Calculated properties

* InAu$_2$Y, (110) film, around 7 Å in thickness: v2-sregTM calculated bandgap energy 0.00 eV
* AlHg$_2$AgS$_4$ [I$\bar{4}$2m, No. 121]: DFT-HSE06 calculated bandgap energy 1.58 eV
* SrLi$_2$AsH [Cmcm, No. 63]: DFT-HSE06 calculated bandgap energy 1.87 eV
* Ga$_4$S$_4$TeSe [Imm2, No. 44]: CAM-B3LYP calculated bandgap energy 5.90 eV
* Sn$_4$Ir$_4$In$_2$Ca, (001) film, thickness ≈ 14 Å, indices referred to the ordered cell: HSE12 calculated bandgap energy 0.00 eV
* Sn$_2$Al$_2$Ba$_3$ [Immm, No. 71]: BEEF-vdW calculated bandgap energy 0.00 eV
* Hg$_2$SeTe(1 1 0) [I$\bar{4}$2d, No. 122], 6.7 Å thick: DFT-r2SCAN calculated bandgap energy 0.93 eV
* Ga$_2$Co$_3$Ge$_2$ [C2/m, No. 12]: DFT-HSE06 calculated bandgap energy 0.00 eV
* AlGa$_3$Ca$_2$, (010) film, film thickness ~9 Å, plane indexed on the ordered lattice, In replacing the outermost Al atoms: DFT-HSE06 calculated bandgap energy 0.00 eV
* CdTe [P42/mnm]: DFT-HSE06 calculated bandgap energy 1.64 eV; vs experiment: CdTe (zincblende, F-43m): band gap = 1.4 eV
* Cd$_2$Cs$_2$SPo$_2$(0 1 0) [C2/m, No. 12], 11.8 Å thick: BLYP calculated bandgap energy 1.43 eV
* CaSb [P63/mmc], (10-10) surface, 16.4 Å film: DFT-HSE06 calculated bandgap energy 0.00 eV
* In$_2$IrBa(1 1 0) [Cmcm, No. 63], 8.2 Å thick: DFT-HSE06 calculated bandgap energy 0.00 eV
* W$_2$VGeSi$_5$ [Fmm2, No. 42]: DFT (LDA) calculated bandgap energy 0.00 eV
* Al$_3$AgTi$_2$ [Cmmm, No. 65]: v2-sregTM calculated bandgap energy 0.00 eV
* Zn$_5$Ir$_4$, (110) film, ~11 Å thick ({100} of the parent cubic lattice), outermost Zn replaced by Ga: DFT-r2SCAN calculated bandgap energy 0.00 eV
* Zr$_6$SeS$_3$ [Amm2, No. 38]: DFT-HSE06 calculated bandgap energy 0.00 eV
* SrHOI(11$\bar{2}$0) [P6$_3$mc, No. 186], 4.2 Å thick: DFT-HSE06 calculated bandgap energy 5.01 eV
* Sn$_4$AgCo$_2$(10$\bar{1}$1) [R$\bar{3}$m, No. 166], 7.1 Å thick: DFT-HSE06 calculated bandgap energy 0.00 eV
* PtRh$_8$ [I4/mmm, No. 139]: TM calculated bandgap energy 0.00 eV
* Ag$_3$Au$_4$(0 1 0) [Immm, No. 71], 10.2 Å thick: DFT-PBEsol calculated bandgap energy 0.00 eV
* In$_3$Y$_3$Se$_5$S [Cm, No. 8]: DFT (LDA) calculated bandgap energy 0.35 eV
* Al$_3$Ag$_4$, (100) film, ~11 Å thick ({211} of the parent cubic lattice), outermost Ag replaced by Li: DFT-HSE06 calculated bandgap energy 0.00 eV
* Y$_4$N$_3$(11$\bar{2}$0) [R$\bar{3}$m, No. 166], 8.6 Å thick: DFT-HSE06 calculated bandgap energy 0.00 eV
* AuBO$_2$ [C2/c, No. 15]: DD-r2SCANH calculated bandgap energy 3.91 eV
* Sb$_6$Se$_4$Te$_5$ [C2/m, No. 12], sheet, 2-layer slab: HSE06+D3(BJ) calculated bandgap energy 0.44 eV
* Al$_2$Ru(0 0 1) [Fddd, No. 70], 8.8 Å thick: HSE12s calculated bandgap energy 0.00 eV; vs experiment: bulk Al2Ru (Fddd): band gap = 0.3 eV (polycrystal, 95% dense, Arrhenius fit of resistivity above 500 K)
* TiWO$_4$(1 1 0) [Pmc2$_1$, No. 26], 3.6 Å thick: HSE12s+SOC calculated bandgap energy 1.37 eV
* Rh$_7$V$_3$(1 1 0) [C2/m, No. 12], 14.5 Å thick: HSEsol calculated bandgap energy 0.00 eV
* Mg4IrCu [P4/mmm], (101) surface, 9.1 Å film: DFT-r2SCAN calculated bandgap energy 0.00 eV
* ZrTiSn [P-62m], (10-10) surface, 19.3 Å film: DFT-PBEsol calculated bandgap energy 0.00 eV
* YAsS [Pnma]: DFT (LDA) calculated bandgap energy 0.00 eV